DFT results

InPaO4 [C2/c] by DFT-r2SCAN -> bulk modulus B_0 178 GPa
h-BN-type zinc(II) oxide by DFT (LDA) -> bulk modulus B_0 166 GPa; vs observed: ZnO (P63mc): bulk modulus 139.4 GPa (adiabatic)
Cs2Hf4Ta2N9 [C2/m] by r²SCAN+rVV10 -> bulk modulus B_0 118 GPa
Ti3Cu2ZnGa6 [I4/mmm] by r²SCAN+rVV10 -> bulk modulus B_0 124 GPa
RbTiTe2 [R-3m] by DFT-PBEsol -> bulk modulus B_0 37 GPa
LiLa2YTa2O8F4 [C2/c] by DFT-r2SCAN -> bulk modulus B_0 121 GPa
Pd3B [P6322] by DFT-r2SCAN -> bulk modulus B_0 185 GPa
TlCu2Te2 [I4/mmm] by DFT-PBEsol -> bulk modulus B_0 40 GPa
ThZr2O6 [P-1] by DFT-r2SCAN -> bulk modulus B_0 180 GPa
AlB2-type vanadium diboride by DFT-r2SCAN -> bulk modulus B_0 296 GPa; vs observed: bulk modulus 262 GPa (high-pressure X-ray diffraction)
TiNb15Co16Ge12Si4 [Pm] by DFT-r2SCAN -> bulk modulus B_0 205 GPa
ZnSc11N12 [Cmmm] by DFT-PBEsol -> bulk modulus B_0 208 GPa
SnGeO4 [Pbcn] by DFT-r2SCAN -> bulk modulus B_0 225 GPa
FeB-type YNi by DFT-r2SCAN -> bulk modulus B_0 82 GPa
Ta2Co5Ir [P4/mmm] by DFT-r2SCAN -> bulk modulus B_0 258 GPa
BaCaCo2Si2 [Pmma] by DFT-r2SCAN -> bulk modulus B_0 31 GPa